Crystal & Space group & observed & Functional & Result \\
\hline
C$_{13}$H$_{14}$Cl$_{2}$N$_{4}$OZn & P2/c & - & r2SCAN+rVV10 & nitrogen 2p occupation number per atom 3.7; centre of gravity of the occupied N 2p states with respect to the top of the valence band -4.62 eV; hydrogen 1s occupation number per atom 0.7; centre of gravity of the occupied H 1s states with respect to the top of the valence band -5.75 eV; chlorine 3p occupation number per atom 5.7; centre of gravity of the occupied Cl 3p states with respect to the top of the valence band -1.01 eV \\
CaLaRu$_{2}$Ge$_{2}$ & P4mm & - & r2SCAN & K$_{0}$ 75 GPa \\
Ca$_{2}$PdPtGe$_{4}$ & Amm2 & - & r2SCAN & mean net atomic charge of Ca from Bader analysis 1.39 e; mean net atomic charge of Pd from Bader analysis -0.80 e; mean net atomic charge of Pt from Bader analysis -1.21 e; mean net atomic charge of Ge from Bader analysis -0.19 e \\
IrF$_{3}$ & Fd-3m & Ir2F6 (R-3c): formation enthalpy -1013 kJ/mol (0 K) & r2SCAN & formation energy -1.51 eV per atom \\